DFT results

BaCaBeSb2 (barium calcium beryllium antimonide) in Cmc21, #36, under 0.5 GPa pressure; PET-MAD-S 1.6+D3(BJ) (machine-learned potential); volume per atom 29.0 Å^3/atom
Rh7In in Fm-3m; r2SCAN meta-GGA (remark: without LO-TO splitting); highest Γ-point phonon frequency 256 1/cm
Al5Sb3Se3 in Pmm2, on the lattice of Al5As3Se3; HSEsol; calculated bandgap energy 0.79 eV
NaMgTeI in P3m1; PET-OMAD-S (machine-learned potential); B0 22 GPa
SrZn2CdGa intermetallic in I4mm, #107; DFT (PBEsol); B0 55 GPa
Ti4NiPd in Cmmm; HSE06 hybrid DFT; volume per atom 15.2 Å^3/atom
In4Te3 (indium telluride) in R-3m, #166; r2SCAN meta-GGA; volume per atom 30.7 Å^3/atom; vs measured: In4Te3 (Pnnm): volume 31.62 Å³/atom (diffraction)
vacancy-ordered double perovskite Cs2SnBr6 in Fm-3m; mBEEF; volume per atom 38.9 Å^3/atom
Ca2IrPtN2 (calcium iridium platinum nitride) in Pmmm, #47; DFT-LDA; density of states within about 0.2 eV of the Fermi energy 0.296 states/eV per atom
AuGaTe2 (gold gallium telluride) in I-42d, #122; MS1; calculated bandgap energy 0.00 eV
YTlSSe in P-6m2, #187, -3.6% axial strain in the [0001] direction; r2SCAN meta-GGA; E(ε) − E(0) 7.595 meV/atom; axial stress under uniaxial loading (tensile positive) -2.401 GPa
Ga2InN2As in P3m1, #156; PET-MAD-S 1.6 (machine-learned potential); volume per atom 16.2 Å^3/atom
IrCrO4 (iridium chromium oxide) in Cmmm, #65; r2SCAN+rVV10 (remark: doubtful); magnetic moment per atom 0.23 μ_B/atom
LaZn3In in I4mm; PBEsol+SOC; density of states within about 0.2 eV of the Fermi energy 0.420 states/eV per atom
ZrTi4Mn intermetallic in P-1, #2; HSE06 hybrid DFT; volume per atom 16.8 Å^3/atom
LiAg2NbSe3S in Cm, #8; optB88-vdW; average electron effective mass 1.19 m₀